Computed values

Task: estimate the r2SCAN+D3(BJ) result for the sodium indium oxide NaInO (space group #216).
Answer: calculated bandgap energy 0.00 eV

Q: What does SevenNet-0 (machine-learned potential) give for Cu3TeS3Cl (space group #160)?
A: The lowest zone-centre optic mode frequency (negative when imaginary) is 45.64 cm⁻¹.

Q: What does LDA give for an atomically thin sheet of tin oxide SnO (uniaxial Δa/a0 = +1.5%, with a the shortest lattice vector)?
A: The ionization energy is 5.68 eV.

Task: estimate the r2SCAN+rVV10 result for the tin cadmium oxide Sn5Cd3O8 (space group #8) (in the Sn5Ge3O8 lattice).
Answer: calculated bandgap energy 0.00 eV

Q: What does r²SCAN give for MgSiP2 (space group #33)?
A: The calculated Eg (direct) is 2.229 eV.
Experimentally, MgSiP2 (chalcopyrite, I-42d) has a band gap of 2.03 eV (298 K, pseudodirect, E perpendicular to c, photoconductivity).

Q: What does GGA-PBEsol give for the strontium lead tin oxide SrPbSn2O6 (space group #25)?
A: The Debye characteristic temperature from elastic data is 444.0 K.

Q: What does PBE0@PBE give for diopside (CaMgSi2O6) (space group C2/c) (-0.75% uniaxial strain along [010])?
A: The calculated Eg (direct) is 7.564 eV.

Q: What does GGA-PBE give for the yttrium vanadium oxide YVO4 (space group #65) (external pressure of 7.5 GPa)?
A: The cell volume per atom is 11.9 A^3/atom.
Experiment gives YVO4 (I41/amd) at ambient pressure a volume of 13.28 Å³/atom (diffraction).

Q: What does MACE-MPA-0 (machine-learned potential) give for an atomically thin sheet of tungsten platinum sulfide WPt2S6?
A: The formation energy from the elements is -0.19 eV per atom.

Task: estimate the GGA-PBEsol result for ordered Sn2.5Ge0.5C2 (space group #160) (external pressure of 2.5 GPa).
Answer: cell length a 3.597 Å, c lattice constant 46.82 Å, theoretical density 6.781 g/cm^3, average nearest-neighbor distance 2.215 Å, shortest center-to-vertex distance in the Sn coordination polyhedron 2.168 Å and longest Sn–neighbour distance in the first coordination sphere 2.192 Å

Task: estimate the GGA-PBEsol result for the silver niobium oxide AgNbO3 (space group #127).
Answer: cell volume per atom 11.9 A^3/atom
As measured, AgNbO3 (Pbcm) has a volume of 12.15 Å³/atom (292 K, diffraction).

Q: What does PET-MAD-S 1.6 (machine-learned potential) give for ordered Ga0.5Al0.5Sb (space group #156)?
A: The cell volume per atom is 29.2 A^3/atom.

Task: estimate the LDA result for Tl2TiF6 (space group P-3m1).
Answer: calculated bandgap energy 3.52 eV

Q: What does MACE-MPA-0 (machine-learned potential) give for the sodium cadmium antimonide NaCdSb (space group #62) (biaxially strained by -0.8% in the (001) plane) (remark: without LO-TO splitting)?
A: The highest phonon wavenumber at q = 0 (without LO–TO splitting) is 138 cm⁻¹.

Task: estimate the LDA result for the lithium tantalum oxide LiTaO3 (space group #62) (remark: doubtful: it includes the strain energy of another functional's geometry).
Answer: formation energy from the elements -2.91 eV per atom
Experimentally, LiTaO3 (rhombohedral, R3c) has a formation enthalpy of -1416 kJ/mol (powder, 298 K, oxide melt solution calorimetry with thermochemical cycle).

Task: estimate the GGA-PBE result for intermetallic RuW7 (space group #229) ([111] axis strained by +1.6%, remaining dimensions unchanged).
Answer: density of states within about 0.2 eV of the Fermi energy 0.692 states/eV per atom

Q: What does GGA-PBEsol give for the bismuth niobium oxide BiNbO4 (space group #65) (external pressure of 8 GPa)?
A: The cell length a is 7.077 Å, the unit-cell parameter b is 7.112 Å, the c lattice constant is 3.182 Å, the theoretical density is 7.588 g/cm^3, the average nearest-neighbor distance is 2.010 Å and the shortest center-to-vertex distance in the O coordination polyhedron is 1.911 Å.
Measurements on BiNbO4 (phase not stated) at ambient pressure find a density of 7.297 g/cm³ (from XRD lattice parameters).

Q: What does GGA-PBE give for ordered PdSe0.5S1.5 (space group #7) (biaxially strained by -0.8% in the (001) plane)?
A: The density of states within about 0.4 eV of the Fermi energy is 0.199 states/eV per atom.

Q: What does GGA-PBEsol give for intermetallic Y5Pb3 (space group #193)?
A: The density of states within about 0.4 eV of the Fermi energy is 0.676 states/eV per atom.

Task: estimate the GGA-PBE result for ScCr6AlGe5 (space group P-6m2).
Answer: largest on-site spin moment 0.000 Bohr magnetons

Q: What does MS2 give for the zinc tin oxide ZnSnO2 (space group #99)?
A: The calculated bandgap energy is 1.53 eV.

Task: estimate the PET-OMat-S (machine-learned potential) result for ordered Ge0.5Si2.5N4 (space group #82).
Answer: formation energy from the elements -0.89 eV per atom

Task: estimate the MACE-MPA-0 (machine-learned potential) result for InGa2As2Sb (space group #156).
Answer: formation energy from the elements -0.22 eV per atom

Q: What does GGA-PBE give for HfMoN2 (space group P-3m1) (-1.5% biaxial strain in the (0001) plane)?
A: The cell length a is 2.916 Å, the c lattice constant is 5.841 Å, the theoretical density is 11.68 g/cm^3, the average nearest-neighbor distance is 2.215 Å, the shortest center-to-vertex distance in the Hf coordination polyhedron is 2.256 Å and the longest Hf–neighbour distance in the first coordination sphere is 2.256 Å.

Q: What does r2SCAN+rVV10 give for Ba2FeMoSe6 (space group I4/m) (at 3 GPa)?
A: The magnetic moment per atom is 0.39 μB per atom.

Task: estimate the TPSS result for the potassium iron sulfide KFe2S6 (space group #227) (remark: not the ground state).
Answer: magnetic moment per atom 0.45 μB per atom

Q: What does B3LYP give for Na2La2Si3O10 (space group #139) (biaxially strained by -1.6% in the (001) plane)?
A: The calculated bandgap energy is 4.49 eV.

Q: What does GGA-PBEsol give for m-HfO2 (external pressure of 2.5 GPa)?
A: The cell volume per atom is 11.3 A^3/atom.
In the lab, HfO2 (P21/c) at ambient pressure shows a volume of 11.53 Å³/atom (diffraction).

Task: estimate the GGA-PBE result for cubic PbTiO3 (space group #221) (external pressure of 7.5 GPa).
Answer: cell volume per atom 12.0 A^3/atom
In experiments on PbTiO3 (P4mm) at ambient pressure, the volume is 12.63 Å³/atom (diffraction).

Task: estimate the GGA-PBE result for Nb2CuCo (space group P4/mmm).
Answer: theoretical density 8.735 g/cm^3, average nearest-neighbor distance 2.688 Å, cell length a 2.765 Å, c lattice constant 7.666 Å and average distance from the Cu site to its 14 nearest neighbors 2.946 Å

Q: What does LDA give for the manganese oxide MnO2 (space group #102)?
A: The magnetic moment per atom is 0.00 μB per atom.

Q: What does WC give for intermetallic NiCu (space group #166) (in the TiCu lattice)?
A: The average Fermi velocity is 2.480 10⁵ m/s, the spin polarization near EF is -58.55 % and the largest on-site spin moment is 0.426 Bohr magnetons.